DFT results

At the r2SCAN meta-GGA level, Cu5ZnAl2 (space group No. 65) (on the lattice of Ni5ZnAl2) shows a bulk resistivity at room temperature of 3.1 μΩ cm. According to DFT (PBEsol), Ca2PdN2 (space group No. 139) has a bulk resistivity at room temperature of 36.3 μΩ cm. At the DFT (PBEsol) level, ordered Hf0.5Zr0.5Mo (space group No. 225) (on the lattice of HfTaMo2) (remark: doubtful) shows a bulk resistivity at room temperature of 24.6 μΩ cm. At the r2SCAN meta-GGA level, Mg4AlSn (space group No. 123) shows a bulk resistivity at room temperature of 15.4 μΩ cm. At the r2SCAN meta-GGA level, RbAu5 (space group P6/mmm) shows a bulk resistivity at room temperature of 15.0 μΩ cm. At the DFT (PBEsol) level, ZnAl3 (space group Cmmm) shows a bulk resistivity at room temperature of 4.2 μΩ cm. At the DFT (PBEsol) level, Ru2Cu (space group No. 155) (on the lattice of Ru2Pt) (remark: doubtful) shows a bulk resistivity at room temperature of 141.5 μΩ cm. At the DFT (PBEsol) level, AuZnGe (space group No. 216) shows a bulk resistivity at room temperature of 12.8 μΩ cm. At the r2SCAN meta-GGA level, V2MoSi (space group No. 40) (remark: doubtful) shows a bulk resistivity at room temperature of 98.5 μΩ cm. At the DFT (PBEsol) level, SrPtSb (space group No. 194) (remark: doubtful) shows a bulk resistivity at room temperature of 56.2 μΩ cm. At the DFT (PBEsol) level, Y2SiTe (space group I41/amd) (remark: doubtful) shows a bulk resistivity at room temperature of 35.0 μΩ cm. According to DFT (PBEsol), LiMgPtSn (space group No. 216) has a bulk resistivity at room temperature of 8.9 μΩ cm. At the r2SCAN meta-GGA level, MgCd3 (space group I4/mmm) shows a bulk resistivity at room temperature of 6.5 μΩ cm. According to DFT (PBEsol), BaPtGe3 (space group No. 107) has a bulk resistivity at room temperature of 18.8 μΩ cm. According to DFT (PBEsol), Zr2ZnIn (space group No. 47) has a bulk resistivity at room temperature of 23.7 μΩ cm. At the r2SCAN meta-GGA level, WRu2Ir (space group No. 63) shows a bulk resistivity at room temperature of 16.9 μΩ cm. At the DFT (PBEsol) level, ordered GaTe0.5Se0.5 (space group No. 99) shows a bulk resistivity at room temperature of 28.7 μΩ cm. According to r2SCAN meta-GGA, RhIr2 (space group No. 139) has a bulk resistivity at room temperature of 5.6 μΩ cm. According to DFT (PBEsol), HfVGa (space group Imma) has a bulk resistivity at room temperature of 68.3 μΩ cm. At the DFT (PBEsol) level, MgZr2C (space group No. 166) shows a bulk resistivity at room temperature of 19.9 μΩ cm. According to r2SCAN meta-GGA, W2Rh2CuAl3 (space group No. 99) has a bulk resistivity at room temperature of 50.9 μΩ cm. At the r2SCAN meta-GGA level, PtNiSi (space group P3m1) (+2.4% uniaxial strain along [1-100]) shows a bulk resistivity at room temperature of 10.9 μΩ cm. In experiments on unstrained PtNiSi (P-62m), the resistivity is 273 μΩ cm (polycrystal, 300 K, four-probe). According to DFT (PBEsol), BaZnGe3 (space group No. 107) has a bulk resistivity at room temperature of 16.7 μΩ cm. At the r2SCAN meta-GGA level, D022 VNi3 (space group No. 139) shows a bulk resistivity at room temperature of 13.6 μΩ cm. According to r2SCAN meta-GGA, ordered Hf1.5Zr0.5CN (space group No. 25) has a bulk resistivity at room temperature of 11.9 μΩ cm. According to r2SCAN meta-GGA, IrLiIn2 (space group No. 225) (on the lattice of IrRhIn2) has a bulk resistivity at room temperature of 8.4 μΩ cm. According to DFT (PBEsol), BaSrZn4 (space group Imm2) has a bulk resistivity at room temperature of 63.8 μΩ cm. At the r2SCAN meta-GGA level, NbNiSi (space group No. 186) shows a bulk resistivity at room temperature of 83.2 μΩ cm. According to r2SCAN meta-GGA, CaF2-type nickel disilicide (+1.2% biaxial strain in the (111) plane) has a bulk resistivity at room temperature of 11.3 μΩ cm. Measurements on unstrained NiSi2 (Fm-3m) find a resistivity of 50 μΩ cm (approximate value, silicide formed at 750 C). According to DFT (PBEsol), ordered TaW0.5Mo0.5P2 (space group No. 187) has a bulk resistivity at room temperature of 15.1 μΩ cm. According to r2SCAN meta-GGA, B3N2As (space group P3m1) has a bulk resistivity at room temperature of 26.6 μΩ cm. At the r2SCAN meta-GGA level, ScZrPd6 (space group No. 123) shows a bulk resistivity at room temperature of 7.2 μΩ cm.